Computed values

At the r2SCAN+rVV10 level, a neutral Cl-site vacancy (site 1 of 2) in Na₂PbCdCl₆ in R3, no. 146 (30-atom supercell) shows a computed widest gap near the Fermi level of 2.611 eV and a computed gap between filled and empty levels of 0.679 eV.

According to r2SCAN+rVV10, a neutral native Br interstitial in NbCl₃Br in C2/m, no. 12 (30-atom supercell) has a computed widest gap near the Fermi level of 0.837 eV and a computed gap between filled and empty levels of 0.837 eV.

According to hybrid DFT (HSE06), Sr substituting for In in corundum-type In2O3 in R-3c (1 in 16) has a computed widest gap near the Fermi level of 2.292 eV, a computed gap between filled and empty levels of 0.000 eV, a net spin moment of the cell of 1 μB and a largest spin moment on one atom of 0.146 μB. Measurements on undoped In2O3 (corundum (α), R-3c) find an optical gap of 3.7 eV.

At the rMS-RPBEl level, Cu₃AsS₄ in Pmn2₁, no. 31 shows a computed widest gap near the Fermi level of 0.929 eV and a computed gap between filled and empty levels of 0.121 eV. As measured, it has a band gap of 1.24 eV.

According to hybrid DFT (HSE06), Rb₂AgBr₃ in Pnma, no. 62 has a computed widest gap near the Fermi level of 4.027 eV and a computed gap between filled and empty levels of 4.027 eV.

At the hybrid DFT (HSE06) level, Mn on the Ga site in Ga₂S₂Te in I4₁md, no. 109 (site fraction 1/12) shows a computed widest gap near the Fermi level of 2.182 eV, a computed gap between filled and empty levels of 0.457 eV, a net spin moment of the cell of 4 μB and a largest spin moment on one atom of 4.339 μB.

According to hybrid DFT (HSE06), Al substituting for Hg (next to 2 Se and 2 Te) in MgHg3Se2Te2 in Pmm2 (1 in 12) has a computed widest gap near the Fermi level of 0.475 eV and a computed gap between filled and empty levels of 0.000 eV.

At the r2SCAN0 level, Sr on the Mg site in Mg₂RuH₄ in Cmcm, no. 63 (site fraction 1/16) shows a computed widest gap near the Fermi level of 2.443 eV and a computed gap between filled and empty levels of 2.443 eV.

At the hybrid DFT (HSE06) level, Si on the S site in zinc-blende beryllium monosulfide (site fraction 1/27) shows a computed widest gap near the Fermi level of 1.463 eV, a computed gap between filled and empty levels of 0.000 eV, a net spin moment of the cell of 2 μB and a largest spin moment on one atom of 0.432 μB. As measured, undoped BeS (F-43m) has a band gap of 5.5 eV.

According to DD-r2SCANH, neutral antisite K on the Cs sublattice in CsK₂CdF₅ in Immm, no. 71 (36-atom supercell) has a computed widest gap near the Fermi level of 9.710 eV and a computed gap between filled and empty levels of 9.710 eV.

At the DFT (PBEsol) level, Ge on the Ga site (next to 1 In, 2 S and 1 Se) in a sheet of In₃Ga₃SSe₅ (site fraction 1/9) shows a computed widest gap near the Fermi level of 0.880 eV and a computed gap between filled and empty levels of 0.000 eV.

According to hybrid DFT (HSE06), MgCd₂S₃ in P3m1, no. 156 has a computed widest gap near the Fermi level of 2.546 eV and a computed gap between filled and empty levels of 2.546 eV.